DFT results

Within DFT-r2SCAN, CuCo3Zr8 (space group C222, #21) is found to have a volume per atom of 18 Å³ per atom.

Within rVV10, C12H36Br2P4Tc (space group I-42m, #121) (under 2 GPa) is found to have a volume per atom of 9 Å³ per atom.

Within DFT-r2SCAN, PdGe (space group F-43m, #216) is found to have a volume per atom of 22 Å³ per atom. Measurements on PdGe (Pnma) find a volume of 15.75 Å³/atom (diffraction).

Cs3FeO4 (space group I4/mmm) was studied in HSE03, where its volume per atom equals 23 Å³ per atom.

Within DFT-PBEsol, ScCoCuSn (space group F-43m) is found to have a volume per atom of 15 Å³ per atom.

Cu2Te3 (space group R-3m) was studied in DFT (LDA), where its volume per atom equals 22 Å³ per atom.

Al4AgCuMo10 (space group I-42m, #121) was studied in DFT-PBEsol, where its volume per atom equals 15 Å³ per atom.

Within DFT-PBEsol, AgCs5As2 (space group R-3m, #166) is found to have a volume per atom of 39 Å³ per atom.

spinel Zr3N4 was studied in PET-OMat-S (machine-learned potential), where its volume per atom equals 14 Å³ per atom. As measured, Zr3N4 (I-43d) has a volume of 10.94 Å³/atom (diffraction).

Within DFT-PBEsol, Al2Cd4Y3 (space group C2/m, #12) is found to have a volume per atom of 23 Å³ per atom.

Rh2CrS4 (space group Fd-3m, #227) was studied in PET-OMat-S (machine-learned potential), where its volume per atom equals 18 Å³ per atom.

Ga3Rh4Zr (space group R-3m, #166) ((0001) in-plane biaxial strain of -2%) was studied in PET-MAD-S 1.6 (machine-learned potential), where its volume per atom equals 14 Å³ per atom.